According to LDA, AlGaIn2N4 (Cm) has a theoretical band-gap energy of 0.58 eV.

According to HSE06@PBE, α-GeSe (biaxial ε<sub>∥</sub> = -0.8%, (100) plane) has a theoretical band-gap energy of 0.94 eV. In experiments on unstrained GeSe (Pnma), the band gap is 1.2 eV (optical).

At the WC level, MoNbN<sub>2</sub> (P-3m1, no. 164) (at a pressure of 15 GPa) shows a theoretical band-gap energy of 0.00 eV.

At the PBEsol level, In<sub>2</sub>MgTe<sub>4</sub> (I-4, no. 82) shows a theoretical band-gap energy of 1.10 eV.

At the HSE06@PBE level, SnRb<sub>2</sub>Br<sub>6</sub> (Fm-3m, no. 225) (in the unit cell of Rb<sub>2</sub>SnI<sub>6</sub>) shows a theoretical band-gap energy of 2.72 eV.

According to SCAN, SnZnN<sub>2</sub> (R-3m, no. 166) has a theoretical band-gap energy of 0.79 eV.

At the r2SCAN+rVV10 level, Os<sub>4</sub>LaCe (F-43m, no. 216) shows a theoretical band-gap energy of 0.00 eV.

According to PBE0@PBE, AuSbP2O7 (C2) has a theoretical band-gap energy of 4.29 eV.

At the GLLB-SC level, Ga<sub>3</sub>P<sub>2</sub>N (Cc, no. 9) shows a theoretical band-gap energy of 1.97 eV.

At the HSE06@PBE level, a free-standing 2D crystal of ZnCdCl<sub>4</sub> (+1% equibiaxial in-plane strain) shows a theoretical band-gap energy of 5.35 eV.

According to HSE03, pyrochlore Sc<sub>2</sub>Si<sub>2</sub>O<sub>7</sub> (Fd-3m, no. 227) (at a pressure of 6 GPa) has a theoretical band-gap energy of 5.51 eV.

At the HSE06 level, Cs<sub>2</sub>TeBr<sub>6</sub> (Fm-3m, no. 225) (in the unit cell of Cs<sub>2</sub>TeI<sub>6</sub>) shows a theoretical band-gap energy of 3.04 eV.